ordered Hf$_{0.5}$Zr$_{0.5}$NbS$_4$ [P2/m]
functional: PBE+D3(BJ)
ΔH$_f$: -1.37 eV atom⁻¹

PtIrMo$_4$Nb$_2$ [Pm]
functional: PET-OMat-S (machine-learned potential)
ΔH$_f$: -0.21 eV atom⁻¹

CdZnAgAuMg$_2$ [P3m1], 2:2 superlattice
functional: PBE
atomic volume: 18.9 A^3/atom

PbSnPd$_4$Ge$_2$ [Pm], 1:1 superlattice
functional: PET-OMat-S (machine-learned potential)
atomic volume: 18.7 A^3/atom

C, nanosheet
functional: SCAN
calculated energy gap: 0.00 eV

MoSe$_2$, nanosheet, bilayer, 0° twist, Se atop Se
functional: LDA
bilayer binding energy: 0.109 J/m^2

ordered Si$_{0.5}$Ge$_{0.5}$ [Pmma], 1:1 superlattice
functional: PET-OMat-S (machine-learned potential)
atomic volume: 22.0 A^3/atom

RuTiSrBaO$_6$ [P4/mmm], 2:2 superlattice
functional: PBE
remark: doubtful: the k-mesh, or the interpolation on it, may be too coarse
spin polarization near the Fermi level: 4.02 %
largest local spin magnetic moment μ$_{spin}$: 0.722 μ_B

MoNbCSi [P3m1]
functional: PBEsol
atomic volume: 12.9 A^3/atom

SrPbPI, sheet, two layers, turned 180°, Pb over Sr
functional: PBE
remark: doubtful
work function Φ: 6.05 eV

ordered ZnSe$_{0.5}$Te$_{0.5}$ [P3m1]
functional: PBE+D3(BJ)
atomic volume: 25.5 A^3/atom

SbGaSe2S, sheet, two layers, turned 180°, Se over S
functional: HSEsol
calculated energy gap: 0.86 eV

Mg2ZnCdHg2Te6 [Pmm2], 1 + 1 superlattice
functional: PET-OMAD-S (machine-learned potential)
G$_{VRH}$: 12.23 GPa
modulus of elasticity (Hill average): 33.29 GPa
Hill-averaged Poisson ratio: 0.361
longitudinal sound speed in the polycrystalline material: 3.098 km/s
polycrystalline transverse sound velocity: 1.447 km/s
Debye temperature from elastic constants: 151.2 K

Bi2Te3, sheet, two layers, turned 180°, Te over Bi
functional: HSE06
electron affinity χ: 4.26 eV

Cd$_2$AsI, nanosheet, bilayer, parallel stacking, I above a hollow site
functional: PBE+D3(BJ)
a-axis length: 4.503 Å
nearest-neighbor distance averaged over all atoms: 2.691 Å
height difference Δz between the highest and lowest atoms: 11.38 Å
distance between the centres of the two layers: 7.257 Å

RuZrPbSnO$_6$ [R3m], 1:1 superlattice
functional: PBE
atomic volume: 13.8 A^3/atom

PdPtTe$_2$SeS [Pm], 2:2 superlattice
functional: PBE+D3(BJ)
mean Se–neighbor distance (3 nearest neighbors): 2.585 Å
mean S–neighbor distance (3 nearest neighbors): 2.501 Å

Ga$_3$Al$_3$P$_2$As$_2$Sb$_2$ [Pc], 2:2 superlattice
functional: PET-OMAD-S (machine-learned potential)
compression modulus: 62 GPa

InCu$_2$Ag [P4/mmm]
functional: PBE
ΔH$_f$: 0.05 eV atom⁻¹

ordered HfTa$_{0.5}$Nb$_{0.5}$CN [R3m], 1:1 superlattice
functional: PBE
ΔH$_f$: -1.15 eV atom⁻¹

ZnSrF$_4$ [P4/mmm]
functional: PBEsol
ΔH$_f$: -2.97 eV atom⁻¹

CoPd [R-3m], 1 + 1 superlattice
functional: PBEsol
near-Fermi-level density of states (DOS, window half-width ≈ 0.4 eV): 1.160 states/eV per atom
spin polarization near the Fermi level: -70.20 %
largest local spin magnetic moment μ$_{spin}$: 1.903 μ_B
expt.: Co0.5Pd0.5 (alloy, Fm-3m): ordered moment 1.97 μB (for Co, magnetic diffuse neutron scattering)

fcc Ni
functional: rSCAN
calculated energy gap: 0.00 eV
expt.: band gap 0 eV (a metal, no gap)

InBN$_2$ [P3m1]
functional: PBEsol
density: 6.143 g/cm3
nearest-neighbor distance averaged over all atoms: 1.702 Å
a-axis length: 3.040 Å
unit-cell parameter c: 5.189 Å
mean In–neighbor distance (4 nearest neighbors): 2.077 Å

SnInAu$_3$Ag$_3$ [P$\bar{6}$m2], 1:1 superlattice
functional: r2SCAN
remark: doubtful: the average over energy may be far from the value at the Fermi level itself, and can even change the other way
near-Fermi-level density of states (DOS, window half-width ≈ 0.4 eV): 0.281 states/eV per atom

Mg$_3$Sb$_2$As$_2$P$_2$ [P$\bar{4}$2m], 2:2 superlattice
functional: rVV10
near-Fermi-level density of states (DOS, window half-width ≈ 0.4 eV): 0.271 states/eV per atom

ordered Si$_{0.5}$Ge$_{0.5}$C$_3$ [P$\bar{4}$m2], 1:1 superlattice
functional: PBE
ΔH$_f$: 0.62 eV atom⁻¹

ordered AlAs$_{0.5}$P$_{0.5}$ [Pmmn], 2:2 superlattice
functional: PET-OMAD-S (machine-learned potential)
ΔH$_f$: -0.30 eV atom⁻¹

IrPd [P$\bar{6}$m2], 1:1 superlattice
functional: PET-OMAD-S (machine-learned potential)
ΔH$_f$: 0.15 eV atom⁻¹

ZrHfCN [P$\bar{6}$m2], 2:2 superlattice
functional: WC
near-Fermi-level density of states (DOS, window half-width ≈ 0.4 eV): 0.265 states/eV per atom

ZrS$_2$, nanosheet, 180°-twisted bilayer, S-on-S stacking
functional: PBE+rVV10L
ionization potential (IP): 6.38 eV

NiPt$_2$Co [Pmmm]
functional: PET-OMat-S (machine-learned potential)
compression modulus: 189 GPa